{"compound": "AuGeTaO5", "space_group": "C2/c", "system": "fixed AgGeTaO5 cell", "method": "DSH+SOC", "calculated electronic band gap [eV]": 3.31}
{"compound": "LaRhAl5", "space_group": "P4/mmm", "method": "N12-SX", "calculated electronic band gap [eV]": 0.00}
{"compound": "aluminum phosphide (AlP)", "space_group": "P4_2/mnm", "system": "fixed AlAs cell", "method": "GW (G0W0@LDA)", "calculated electronic band gap [eV]": 2.32, "experiment": "unstrained AlP (F-43m): band gap = 2.45 eV (300 K, indirect absorption edge)"}
{"compound": "Lu2B2O4SeS", "space_group": "Cm", "method": "DD-PBE0+SOC", "calculated electronic band gap [eV]": 4.36}